r2SCAN+SOC run on Sr2PtPd3 (R-3m) finished: formation energy = -0.73 eV atom⁻¹
DFT-r2SCAN run on Co4MnGd (No. 216) (remark: not the ground state) finished: formation energy = -0.07 eV atom⁻¹
DFT-PBEsol run on Li2BeBr4 (No. 121) finished: formation energy = -1.44 eV atom⁻¹
rVV10 run on SnTaZrSe6 (No. 156) finished: formation energy = -0.74 eV atom⁻¹
DFT (LDA) run on RbNaAu4P2 (I-4) finished: formation energy = -0.21 eV atom⁻¹
DFT-HSE06 run on Cu2ScO4 (No. 88) finished: formation energy = -1.61 eV atom⁻¹
MS2 run on Ga6HfY (No. 123) finished: formation energy = -0.53 eV atom⁻¹
DFT-r2SCAN run on TiHfO4 (No. 11) finished: formation energy = -3.58 eV atom⁻¹; vs measured: TiHfO4 (orthorhombic alpha-PbO2 type, disordered, Pbcn): formation enthalpy -2034 kJ/mol (powder, 298 K, oxide-melt solution calorimetry with tabulated oxide enthalpies)